Computed values

At the HSE06 level, tetragonal W₅Ir₄Ni (110) (P4/mmm) (7.7 Å film) shows a theoretical bandgap energy of 0.0 eV.
In the lab, GaSb (P63mc) shows a band gap of 0.84 eV (nanostructure, monochromated valence EELS onset). At the r2SCAN level, 2H-GaSb shows a theoretical bandgap energy of 0.4 eV.
According to PBEsol, orthorhombic CsPSSe₂ (Immm) has a theoretical bandgap energy of 1.1 eV.
According to r2SCAN, cubic CaZnSn (110) (F4̄3m) (4.7 Å film) has a theoretical bandgap energy of 0.0 eV.
According to r2SCAN, tetragonal Hf₂MnIn (110) (P4/mmm) (8.9 Å film) has a theoretical bandgap energy of 0.0 eV.
According to HSE06, rhombohedral Pt₂Cu (R3̄m) has a theoretical bandgap energy of 0.0 eV.
At the r2SCAN level, monoclinic ordered PbSe₀.₃₇₅Te₀.₆₂₅ (P2/m) shows a theoretical bandgap energy of 0.7 eV.
At the HSE06 level, hexagonal ZrPdSi (101̄0) (P6̄2m) (5.7 Å film) shows a theoretical bandgap energy of 0.0 eV.
At the HSEsol level, cubic RuPdGa₂ (110) (Fm3̄m) (4.3 Å film) shows a theoretical bandgap energy of 0.0 eV.
According to HSE06, tetragonal Fe₃PtNi₂ (110) (P4/mmm) (7.3 Å film) has a theoretical bandgap energy of 0.0 eV.
At the r2SCAN+D3(BJ) level, the (100) surface of MgZnSe2 (Pmn21) (6.1 Å film) shows a theoretical bandgap energy of 2.9 eV.
At the HSE06 level, rhombohedral Ni₃AuBi₈ (0001) (R3̄) (7.5 Å film) shows a theoretical bandgap energy of 0.0 eV.
At the PBEsol level, tetragonal TaCuZn₂ (110) (P4/mmm) (5.9 Å film) shows a theoretical bandgap energy of 0.0 eV.
According to HSE06, orthorhombic ordered Cd₀.₆Zn₀.₄S₀.₆Se₀.₄ (100) (Imm2) (4.0 Å film) has a theoretical bandgap energy of 2.9 eV.
According to EV93, triclinic Ba₂PN₃ (P1̄) has a theoretical bandgap energy of 2.3 eV.
At the r2SCAN level, monoclinic Nb₂WSiGe₅ (C2) shows a theoretical bandgap energy of 0.0 eV.
According to HSE06, monoclinic Ba₆Ni₂S₇O (C2) has a theoretical bandgap energy of 1.8 eV.
According to LDA, tetragonal Ca₄SnP (101) (P4/mmm) (8.2 Å film) has a theoretical bandgap energy of 0.0 eV.
According to DD-r2SCANH, tetragonal Tl₂TaSBr₅ (I4mm) has a theoretical bandgap energy of 3.2 eV.
At the HSE06 level, monoclinic MgCu₅ (100) (C2/m) (7.8 Å film) shows a theoretical bandgap energy of 0.0 eV.
According to PBEsol, cubic CrRh₃ (Pm3̄m) has a theoretical bandgap energy of 0.0 eV.
According to HSE06+D3(BJ), a sheet of Ag2RhBr6 (P-31m) (1 layer) has a theoretical bandgap energy of 0.0 eV.
Measurements on bulk CoFe (phase not stated) find a band gap of 0 eV (metallic, no gap). At the HSE12s level, cubic CoFe (110) (Pm3̄m) (4.0 Å film) shows a theoretical bandgap energy of 0.0 eV.
Experiment gives DyVO4 (I41/amd) a band gap of 3.65 eV (powder, diffuse reflectance). At the HSE06 level, scheelite-type DyVO₄ shows a theoretical bandgap energy of 4.0 eV.